HoNi2B2C (I4/mmm): theory against experiment

C11. Calculations give 306 GPa with r2SCAN. In the lab it is 294.7 GPa (77 K, ultrasonic phase method).

C44. Calculations give 66.1 GPa with r2SCAN. Experiment gives 60.2 GPa (77 K, sound velocity).

Bulk modulus. Calculations give 199 GPa with r2SCAN. Measurements give 199 GPa (298 K, compression under pressure).

Lattice constant a. Calculations give 3.486 Å with PBEsol. Measurements give 3.518 Å (295 K, neutron diffraction) and 3.509 Å (body-centered tetragonal, powder, 10 K, neutron diffraction).

Net moment. Calculations give 0.58 μB/atom with PBEsol+SOC, 0.654 μB/atom with mBEEF, 0.744 μB/atom with HSE06, 0.607 μB/atom with PBEsol and 0.635 μB/atom with r2SCAN. Experiment gives 1.667 μB (saturation moment per atom, single crystal, in a saturating field, 2 K, SQUID magnetisation).

Band gap. Calculations give 0.00 eV with r2SCAN, 0.00 eV with HSE06, 0.00 eV with mBEEF, 0.00 eV with PBEsol+SOC and 0.00 eV with PBEsol. In the lab it is 0 eV (a metal, no gap).